DFT results

Formula & Space group & System & Theory & Remark & Result & experiment \\
\hline
WMoS4 & P-6m2 & Re substituting for Mo, 1 in 4 & DFT (LDA) & doubtful: it includes the strain energy of another functional's geometry & substitution energy 1.91 eV & - \\
In4Ga2P3As3 & P1 & - & DFT-r2SCAN & - & computed widest gap near the Fermi level 0.450 eV; computed gap between filled and empty levels 0.450 eV & - \\
BaCd2Sb2 & - & thin (10-11)-oriented layer, around 7 Å in thickness, indices relative to the ordered structure's axes, outermost Ba exchanged for Ca & DFT-PBEsol & - & ionization potential 4.46 eV & - \\
La2PtZnGe2 & P-6m2 & v_La^× defect, calculated in a cell of 24 atoms & DFT-PBEsol & - & density of states within about 0.4 eV of the Fermi level 0.635 states/eV per atom & - \\
ZB GaAs & - & - & DFT (LDA) & - & volume 22.3 Å³/atom & volume 22.59 Å³/atom (diffraction) \\
LiH2OCl & Cmcm & - & DFT-PBEsol & - & formation energy -1.44 eV/atom & formation enthalpy -712.5 kJ/mol (powder, 298.15 K, National Bureau of Standards evaluation of thermochemical measurements) \\
ZrAl3 & C2/m & Hf substituting for Zr, 1 in 8 & DFT-PBEsol & - & density of states within about 0.4 eV of the Fermi level 0.273 states/eV per atom & - \\
HfZrSnSe6 & P3m1 & v_Sn^× defect, calculated in a cell of 36 atoms & r2SCAN+D3(BJ) & doubtful: the moment doesn't fit the electron count, so bands are partly filled on this k-mesh & net spin moment of the cell 3.788 μB; largest spin moment on one atom 0.395 μB & - \\
Ta3N5(001) surface & Cmcm & 20.7 Å thin film & DFT-r2SCAN & - & computed smallest direct gap 1.749 eV & - \\
InGaSSe & - & sheet & DFT-PBE & doubtful & electron affinity 4.70 eV & - \\
Suzuki-type Li6VCl8 & - & Va_Cl^× defect (5-fold site), relative to the pure elements, supercell of 30 atoms & PET-OMat-S (machine-learned potential) & - & formation energy 4.22 eV & - \\
ZnSiN2(11-20) surface & R3m & 7.7 Å thin film & SevenNet-0 (machine-learned potential) & - & surface energy 0.95 J/m2 & - \\
CuAu-ordered AlInAs2 & - & - & PET-OMAD-S (machine-learned potential) & - & shear modulus (Hill average) 28.76 GPa; Young's modulus (Hill average) 74.43 GPa; energy of mixing from InAs and AlAs in the F-43m structure 11.34 meV/atom; Poisson's ratio (Hill average) 0.294; longitudinal speed of sound in a polycrystal 4.549 km/s; transverse speed of sound in a polycrystal 2.457 km/s & - \\
RuB2-type OsB2(100) surface & - & 5.7 Å thin film & PET-OMAD-S (machine-learned potential) & - & surface energy 2.68 J/m2 & - \\
BN & P-6m2 & sheet, 2 layers & DFT (LDA) & - & cleavage energy 0.19 J/m2 & - \\
Mg4ZnO5(001) surface & Immm & 15.1 Å thin film & rigid-ion Morse (force field) & - & surface energy 2.04 J/m2 & - \\
rock-salt ScN & Fm-3m & S substituting for N, 1 in 16 & vdW-DF-cx & doubtful: it includes the strain energy of another functional's geometry & substitution energy 1.34 eV & - \\
AuCuSn2(11-20) surface & P-3m1 & 6.5 Å thin film & DFT-PBEsol & - & density of states within about 0.2 eV of the Fermi level 0.576 states/eV per atom & - \\
InGa2P2As & Cm & - & DFT-r2SCAN & - & lattice constant a 13.26 Å; lattice constant b 4.000 Å; lattice constant c 5.682 Å & - \\
AlPb2TaO6 & Pmm2 & - & DFT-r2SCAN & - & lattice constant a 3.953 Å; lattice constant b 7.836 Å; lattice constant c 3.956 Å & - \\
C11b WSi2 & - & Ti_W defect, (001)-oriented, in-plane biaxial strain of +2%, 1 of 9 sites doped & DFT-PBEsol & - & lattice constant a 3.266 Å; lattice constant c 7.793 Å; mean distance from the doped site to its 10 nearest neighbours 2.636 Å; change in volume per atom 0.311 % & - \\
W2Mo2Ge3Si5 & Amm2 & Sn_W defect (next to 3 Ge and 7 Si), 25% Sn-doped & DFT-r2SCAN & - & lattice constant a 9.362 Å; lattice constant b 4.659 Å; lattice constant c 8.065 Å; mean distance from the doped site to its 10 nearest neighbours 2.780 Å; change in volume per atom 4.471 % & - \\
HfNiSi2 & Pmn21 & - & DFT-PBE & - & lattice constant a 3.866 Å; lattice constant b 5.693 Å; lattice constant c 5.170 Å; density 8.562 g/cm³; mean distance to the nearest neighbour 2.462 Å; shortest distance between two atoms 2.373 Å & - \\
CaMgF4 & Cmmm & Ag_Mg defect, 1/4 substitution & DFT-PBE & - & substitution energy 7.13 eV & - \\